{"compound": "GeSeS", "space_group": "P21/c", "method": "evGW0 from r²SCAN", "Eg^dir (evGW₀) [eV]": 3.83}
{"compound": "U(C₂O₄)₂·2H₂O", "space_group": "C2/c, No. 15", "method": "r²SCAN+rVV10", "shear modulus [GPa]": 16, "E-modulus [GPa]": 41}
{"compound": "GeAs₄Te₇", "space_group": "P-3m1, No. 164", "method": "r²SCAN+rVV10", "crystal density [g/cm³]": 6.30, "energy above the convex hull of competing phases [meV/atom]": 21, "energy of cohesion [eV atom⁻¹]": 2.82}
{"compound": "GaNi₂Ba₂", "space_group": "P-3m1, No. 164", "method": "r²SCAN+rVV10", "shear modulus [GPa]": 9, "E-modulus [GPa]": 25}
{"compound": "Sc2Ta3Ge4", "space_group": "Pnma", "system": "(011) surface", "method": "r²SCAN", "vacuum work function [eV]": 4.06}
{"compound": "Li3GaF6", "space_group": "R3", "method": "r²SCAN", "atomic volume [A^3/atom]": 9.6, "measured": "Li3GaF6 (C2/c): volume 10.22 Å³/atom (293 K, diffraction)"}
{"compound": "V₅Mg₈O₁₆", "space_group": "P-1, No. 2", "method": "r²SCAN+U", "atomic volume [A^3/atom]": 10.2}
{"compound": "Ni₂MgLaGe₂(10-11) surface", "space_group": "P-3m1, No. 164", "system": "without spin polarization", "method": "r²SCAN", "vacuum work function [eV]": 3.56}
{"compound": "HfZr4O", "space_group": "C2/c", "method": "r²SCAN", "shear modulus [GPa]": 60, "E-modulus [GPa]": 156}
{"compound": "AlInN₂(0 1 0) surface", "space_group": "Pmc2₁, No. 26", "method": "the study of adsorption in HSE06 (starting from r²SCAN's structures)", "hybrid-DFT (HSE06) adsorption energy for *H [eV]": -1.40}
{"compound": "Co₅Ti", "space_group": "Cmmm, No. 65", "method": "r²SCAN", "net magnetic moment μ [μB/atom]": 1.15}
{"compound": "Bi₂Ti", "space_group": "I4/mcm, No. 140", "method": "r²SCAN", "maximum atomic magnetic moment μ_max [Bohr magnetons]": 0.80, "magnetisation μ0M [T]": 0.00, "Fermi-level spin polarization magnitude [%]": 0.00, "energy of the lowest non-ferromagnetic order relative to the ferromagnetic state [meV per magnetic atom]": -23}